Computed values

## MnFe₃Na₃O₈ (R3̄m)
r²SCAN results
net spin moment: 0.8 μ_B/atom

## V2Se5 (Cmmm)
PBE results
net spin moment: 0.1 μ_B/atom

## Fe₂Mg₂SiO₇ (P4̄2₁m)
r²SCAN results
net spin moment: 0.0 μ_B/atom

## AgTmGe (P6̄2m)
LDA results
net spin moment: 0.5 μ_B/atom

## Ni₂Pt (Cmcm)
LDA results
remark: doubtful
net spin moment: 0.5 μ_B/atom

## Nb₂Mn₂O₇ (Fd3̄m)
r²SCAN results
net spin moment: 0.0 μ_B/atom

## NiPd (P6̄m2), (101̄0)-plane biaxial strain: +1.5%
LDA results
net spin moment: 0.5 μ_B/atom

## VCuCl2F (C2/m), at 3 GPa
BLYP results
net spin moment: 0.0 μ_B/atom

## Re2O4Cl5 (P1), +0.75% biaxial strain in the (001) plane
r²SCAN+rVV10 results
net spin moment: 0.1 μ_B/atom

## CrCdF₅ (C2/c)
PBE+U results
net spin moment: 0.0 μ_B/atom

## MoWV₂Te₈ (P6̄m2)
PBE results
net spin moment: 0.1 μ_B/atom

## MnCl₂ (P3̄m1)
LDA results
remark: not the ground state
net spin moment: 1.7 μ_B/atom

## FePt (Pm3̄m), using the CoFe cell parameters
PBE results
net spin moment: 1.5 μ_B/atom
observed: unstrained FePt (P4/mmm): net moment 1.7 μB/atom

## Co (Fm3̄m), (110)-plane biaxial strain: +1%
r²SCAN results
net spin moment: 1.9 μ_B/atom
observed: unstrained Co (fcc, Fm-3m): saturation moment per atom 1.7 μB (approximate value)

## CrRbOF₃ (Pbam)
r²SCAN results
net spin moment: 0.0 μ_B/atom

## GeCr2SiTe6 (R3)
PBEsol0 results
net spin moment: 0.6 μ_B/atom

## MnCdTe₂ (P4/mmm)
PBE results
remark: not the ground state
net spin moment: 1.2 μ_B/atom

## MoW₃Gd₉P (P6₃/mmc)
PBE+U results
net spin moment: 5.0 μ_B/atom

## VZrHfO₆ (P3m1)
BLYP results
net spin moment: 0.1 μ_B/atom

## NiCoO₄ (R3̄m), -4.5% [112̄0] uniaxial strain, lateral dimensions fixed
PBE+D3(BJ) results
net spin moment: 0.2 μ_B/atom

## rhodochrosite (MnCO3) (R-3c), +1.5% shear strain between [0001] and [11-20]
PBE results
remark: not the ground state
net spin moment: 1.0 μ_B/atom

## Mn₂ZnTe₃ (P3̄m1)
RPBE results
net spin moment: 0.0 μ_B/atom

## V2NiO3F3 (Pc)
r²SCAN results
net spin moment: 0.6 μ_B/atom

## Sn₂CoAg₅ (Pmm2), under 2.5 GPa
PBEsol results
net spin moment: 0.1 μ_B/atom

## GaMn₃N (Pm3̄m)
PBE results
net spin moment: 0.6 μ_B/atom

## Mn3Pt3SbP2 (P-6)
PBEsol results
net spin moment: 1.2 μ_B/atom

## TiBiRu2O6 (R3), +3% biaxial strain in the (11-20) plane, other dimensions held
PBEsol results
net spin moment: 0.1 μ_B/atom

## Mn₂GeMoO₇ (Cm), (001)-plane biaxial strain: -2%
PBEsol results
net spin moment: 0.9 μ_B/atom

## Ga₄FeMnO₈ (F4̄3m), uniaxial strain ε = -3.6% along [110]
r²SCAN results
remark: not the ground state
net spin moment: 0.6 μ_B/atom

## CdCoO3 (P4/mmm), at 4 GPa
PBE results
net spin moment: 0.5 μ_B/atom

## ThCr2Si2-type LaCo2P2 (I4/mmm), spins alternating (001) planes
r²SCAN results
net spin moment: 0.0 μ_B/atom
observed: LaCo2P2 (tetragonal, I4/mmm): saturation moment per atom 0.156 μB (magnetic measurement)

## HfRuSrBaO₆ (F4̄3m)
r²SCAN results
net spin moment: 0.2 μ_B/atom